First-principles data

r²SCAN gives Bi1 O6 Ru1 Sc2 in R3, no. 146 a magnetization M of 0.10 μB per atom.
r²SCAN gives Al1 Ni1 Ru2 in P2/m, no. 10 (5 GPa) a density of states within about 0.2 eV of the Fermi energy of 1.036 states/eV per atom and an average Fermi velocity of 2.985 10⁵ m/s.
HSE06 gives germanium(IV) iodide in P-43m, no. 215 a computed smallest valence-to-conduction band gap at the same k-point of 1.992 eV.
GGA-PBEsol predicts that B2 RuGa in Pm-3m, no. 221 has a density of states within about 0.2 eV of the Fermi energy of 0.918 states/eV per atom and an average Fermi velocity of 4.732 10⁵ m/s.
GGA-PBE predicts that As2 Ca1 Pd2 in I4/mmm, no. 139 (+1% isotropic strain within the (001) plane) (remark: without LO-TO splitting) has a highest-frequency Γ mode without LO–TO splitting of 227 cm⁻¹.
GGA-PBEsol gives zinc-blende AlAs in F-43m (-3% uniaxial strain along [111]) a volume per atom of 22.5 Å³/atom. Experiment gives unstrained AlAs (F-43m) a volume of 22.67 Å³/atom (diffraction).
GGA-PBE gives Ru7Co in Im-3m a formation energy per atom of 0.57 eV per atom.
vdW-DF-cx gives CsCl-type TaMo (+1% isotropic strain within the (111) plane) a volume per atom of 16.6 Å³/atom.
PBE+D3(BJ) predicts that alpha-bismuth triselenide has an a-axis length of 4.146 Å, a unit-cell parameter c of 28.42 Å, a calculated density of 7.714 g/cm³ and a mean NN distance of 2.906 Å. When Bi2Se3 (R-3m) is measured, a = 4.136, c = 28.615 Å (rhombohedral tetradymite-type, hexagonal setting) and the density is 7.66 g/cm³.
GGA-PBE predicts that tungsten silicide in Fm-3m, no. 225 (remark: doubtful: it includes the strain energy of another functional's geometry) has a formation energy per atom of 0.53 eV per atom. As measured, WSi2 (C11 tetragonal, I4/mmm) has a formation enthalpy of -0.318 eV/atom.
PW91 gives Ge2 O8 Si1 Zr1 in C2, no. 5 (C2 configuration, 100% heteroatomic pairs) a computed band gap of 4.51 eV.
PET-OMat-S (machine-learned potential) gives C2 Pb1 Si1 in P3m1, no. 156 a formation energy per atom of 0.85 eV per atom.
PET-OMAD-S+D3(BJ) (machine-learned potential) predicts that ordered In$_{0.5}$Ga$_{0.5}$N in P3m1, no. 156 has a volume per atom of 13.2 Å³/atom.
EAM (force field) predicts that Au in Fm-3m has a modulus of rigidity (Hill average) of 27.58 GPa, an E$_{VRH}$ of 78.43 GPa, an elastic stiffness c11 of 186.7 GPa, an elastic stiffness c12 of 157.7 GPa and an elastic stiffness c44 of 42.28 GPa. As measured, Au (Fm-3m) has a shear modulus of 27 GPa (polycrystal, pure, annealed), a Young's modulus of 78 GPa (fcc), a C11 of 186 GPa (single crystal, 298 K, adiabatic), a C12 of 159 GPa (fcc) and a C44 of 40 GPa (single crystal).
GGA-PBEsol predicts that Cl1 Ni2 P1 in P3m1, no. 156 has a density of states within about 0.2 eV of the Fermi energy of 0.925 states/eV per atom, an average Fermi velocity of 1.384 10⁵ m/s, a spin polarisation in the vicinity of the Fermi level of -44.39 % and a largest single-site spin moment (m$_{max}$) of 0.407 μ_B.
GGA-PBE gives Cd1 Mn1 S2 in Cm, no. 8 a largest single-site spin moment (m$_{max}$) of 4.185 μ_B.